GGA-PBE run on In6AlN3Sb4 (Cm, monoclinic), 0.5 GPa finished: theoretical bandgap = 0.00 eV
GGA-PBE run on zinc-blende BeTe (remark: doubtful) finished: incompressibility = 138 GPa; vs experimental value: bulk modulus 66.8 GPa (zinc blende (B3), powder, 300 K)
GGA-PBE run on CdS (P6_3mc, hexagonal), [11-20], [1-100] shear strain component = +1.2% finished: theoretical bandgap = 1.03 eV; vs experimental value: unstrained CdS (hexagonal (greenockite)): band gap 2.42 eV (direct)
PBEsol0 run on GeHf2N4 (Pm, monoclinic) finished: theoretical smallest valence-to-conduction band gap at the same k-point = 3.117 eV
DFT-LDA run on MgZn3O4 (P3m1, trigonal), +4.5% [0001] uniaxial strain finished: ΔE vs. the undeformed cell = 10.84 meV/atom, longitudinal stress in uniaxial tension (+) or compression (−) = 7.117 GPa
GGA-PBE run on Al2PAs (R3m, rhombohedral), +1.5% (0001) biaxial strain finished: a-axis lattice constant = 4.031 angstrom, cell length c = 19.32 angstrom, mass density = 2.929 g/cc, mean NN distance = 2.422 angstrom, shortest As nearest-neighbour distance = 2.475 angstrom, maximum first-shell As–neighbour separation r_max = 2.480 angstrom
PET-MAD-S 1.6 (machine-learned potential) run on PbZnSe2 (I4/mcm, tetragonal) (remark: without LO-TO splitting) finished: ω_max(Γ) = 225 1/cm
MACE-MPA-0 (machine-learned potential) run on Sr2FeVO6 (P4/mmm, tetragonal), 4 GPa finished: mean atomic volume = 11.8 Å3/atom